Simulation summary

PBE+D3(BJ) run on F2HfI2 in Cmmm, -0.8% [100] uniaxial strain finished: unit-cell parameter a = 4.109 Å, b lattice parameter = 18.06 Å, lattice constant c = 4.139 Å, density = 5.086 g/cm³, average nearest-neighbour interatomic distance = 2.328 Å, shortest F nearest-neighbour distance = 2.054 Å
DFT (PBE) run on C2Si3Sn in P3m1, biaxial ε∥ = -2.4%, (0001) plane finished: unit-cell parameter a = 3.428 Å, lattice constant c = 9.109 Å, density = 4.067 g/cm³, average nearest-neighbour interatomic distance = 1.980 Å, shortest Sn nearest-neighbour distance = 2.172 Å, longest Sn–X distance (X = first-shell neighbor) = 2.172 Å
DFT-LDA run on diopside (CaMgSi2O6) in C2/c, -2% biaxial strain in the (001) plane finished: unit-cell parameter a = 9.481 Å, b lattice parameter = 8.594 Å, lattice constant c = 5.244 Å, density = 3.484 g/cm³, average nearest-neighbour interatomic distance = 1.714 Å, shortest Ca nearest-neighbour distance = 2.283 Å [experiment: CaMgSi2O6 (C2/c): a = 9.752, b = 8.926, c = 5.248 Å (powder XRD, on the paper's own axes); unstrained CaMgSi2O6 (diopside, C2/c): density 3.28 g/cm³ (specific gravity)]
DFT (PBEsol) run on BaHfO6SrZr in R-3m, -1% [1-100] uniaxial strain finished: unit-cell parameter a = 5.821 Å, lattice constant c = 28.80 Å, density = 6.921 g/cm³, average nearest-neighbour interatomic distance = 2.233 Å, shortest O nearest-neighbour distance = 2.054 Å, longest O–X distance (X = first-shell neighbor) = 2.082 Å
DFT (PBE) run on GeSi7 in Pmm2 finished: unit-cell parameter a = 3.892 Å, b lattice parameter = 7.780 Å, lattice constant c = 5.498 Å, density = 2.685 g/cm³, average nearest-neighbour interatomic distance = 2.373 Å
DFT-LDA run on Mn3Mo3Sn2 in Pm finished: unit-cell parameter a = 5.335 Å, b lattice parameter = 4.283 Å, lattice constant c = 5.385 Å, density = 9.972 g/cm³, average nearest-neighbour interatomic distance = 2.487 Å, interaxial angle β in the conventional cell = 110.9 degrees
DFT (PBE) run on O6SbSr2V in Pm, +2% [100] uniaxial strain finished: unit-cell parameter a = 3.961 Å, b lattice parameter = 6.112 Å, lattice constant c = 7.052 Å, density = 4.494 g/cm³, average nearest-neighbour interatomic distance = 1.998 Å, shortest Sr nearest-neighbour distance = 2.546 Å
DFT (PBE) run on orthorhombic InLaO3 finished: unit-cell parameter a = 6.011 Å, b lattice parameter = 8.346 Å, lattice constant c = 5.770 Å, density = 6.924 g/cm³, average nearest-neighbour interatomic distance = 2.232 Å, shortest In nearest-neighbour distance = 2.188 Å [experiment: a = 5.92, b = 8.2, c = 5.71 Å (polycrystal, 95% dense, powder X-ray diffraction, on the paper's own axes)]
DFT (PBEsol) run on HfO4Ti in F-43m finished: unit-cell parameter a = 8.623 Å, density = 3.008 g/cm³, average nearest-neighbour interatomic distance = 1.825 Å, shortest Hf nearest-neighbour distance = 1.930 Å, longest Hf–X distance (X = first-shell neighbor) = 1.930 Å [experiment: HfO4Ti (Pbcn): density 7.21 g/cm³]
DFT (PBE) run on NbTa in P4/nmm, P4/nmm ordered phase, 25% dissimilar pairs finished: unit-cell parameter a = 3.313 Å, lattice constant c = 13.26 Å, density = 12.50 g/cm³, average nearest-neighbour interatomic distance = 2.866 Å
DFT (PBE) run on Sc2Te3, free-standing 2D crystal finished: unit-cell parameter a = 4.149 Å, average nearest-neighbour interatomic distance = 2.891 Å, distance between the outermost atomic planes = 6.906 Å, shortest Te nearest-neighbour distance = 2.846 Å, longest Te–X distance (X = first-shell neighbor) = 3.067 Å
PBE+D3(BJ) run on MoReS2Se2 in Pm, biaxial ε∥ = -2.4%, (001) plane finished: unit-cell parameter a = 5.484 Å, b lattice parameter = 3.071 Å, lattice constant c = 12.71 Å, density = 7.824 g/cm³, average nearest-neighbour interatomic distance = 2.423 Å, shortest Se nearest-neighbour distance = 2.509 Å